DFT results

Q: What does r2SCAN+rVV10 give for CaPb2O2Br2 in Pnma?
A: The K_0 is 32 GPa.

Q: What does r²SCAN give for the (0001) facet of CuScHf2N4 in P-3m1?
A: The ionization energy is 4.59 eV.

Task: estimate the r2SCAN+rVV10 result for (H3O)Cd(HCl)I2Cl in C2/m.
Answer: mass density 3.47 g/cc, ΔE vs. competing phases 36 meV atom⁻¹ and cohesive energy 2.69 eV atom⁻¹

Q: What does r²SCAN give for Mg2ScTaO6 in R3?
A: The total magnetic moment per atom is 0.00 μ_B/atom.

Q: What does r²SCAN give for a neutral N vacancy in SrLaTiN3 in C2/c (N-rich)?
A: The formation enthalpy is 4.01 eV.

Q: What does r2SCAN+rVV10 give for BiCu6Mg4SbO12 in P-31m?
A: The cell volume per atom is 12.0 Å³ per atom.

Task: estimate the GGA-PBEsol result for elemental tin in Ia-3.
Answer: cell volume per atom 31.4 Å³ per atom
Experimentally, Sn (I41/amd) has a volume of 27.06 Å³/atom (298 K, diffraction).

Task: estimate the r²SCAN result for CaNb2O4 in Pbcn.
Answer: K_0 160 GPa

Task: estimate the HSE result for HfSn3O8 in Pmma.
Answer: theoretical minimum direct band gap 2.99 eV and theoretical energy gap including spin-orbit interaction 2.99 eV

Task: estimate the r2SCANh result for Zn16OsSi15N32 in P1.
Answer: theoretical energy gap including spin-orbit interaction 2.21 eV, mass density 5.27 g/cc and ΔE vs. competing phases 54 meV atom⁻¹

Task: estimate the r²SCAN result for C49 zirconium disilicide.
Answer: formation energy from the elements -0.66 eV atom⁻¹
Experimentally, ZrSi2 (Cmcm) has a formation enthalpy of -159.4 kJ/mol, or -0.5507 eV/atom (orthorhombic, 298 K).

Task: estimate the r²SCAN result for CaTi3O7 in Pnma.
Answer: mass density 3.37 g/cc, ΔE vs. competing phases 92 meV atom⁻¹ and cohesive energy 6.57 eV atom⁻¹